Q: What does HSE06 hybrid DFT give for orthorhombic BaSeO4 (space group Cmcm)?
A: The calculated Eg^dir is 6.23 eV.

Task: estimate the r2SCAN meta-GGA result for tetragonal Cd5Li6Se6S2 (space group P-4m2).
Answer: K0 45 GPa

Task: estimate the HSE06 hybrid DFT result for Na2MoO4 (space group Fd-3m).
Answer: volume per atom 14 Å³ per atom
Measurements on it find a volume of 13.50 Å³/atom (298 K, diffraction).

Task: estimate the r2SCAN meta-GGA result for monoclinic NaRbSi2H6 (space group Cm).
Answer: ρ 1.72 g cm⁻³ and cohesive energy of the solid 2.65 eV atom⁻¹